## Al3PN2(110) slab [Cmc21, no. 36], 15.1 Å thin film
MACE-MPA-0 (machine-learned potential) results
surface energy: 1.20 J/m²

## YNbO4 (yttrium niobate) [Imm2, no. 44]
r2SCAN results
calculated smallest direct gap: 4.510 eV
lab value: YNbO4 (C2/c): band gap 4.1 eV (powder, absorption edge and luminescence excitation)

## Cd3Zn3S4Se2 [P3m1], neutral Se vacancy (next to 1 Cd and 3 Zn), 36-atom cell
HSE06@PBE results
calculated widest gap near the Fermi level: 1.826 eV
calculated gap between filled and empty levels: 1.826 eV

## VTiO4(100) slab [Cmmm, no. 65], 9.7 Å thin film
r2SCAN results
work function: 6.34 eV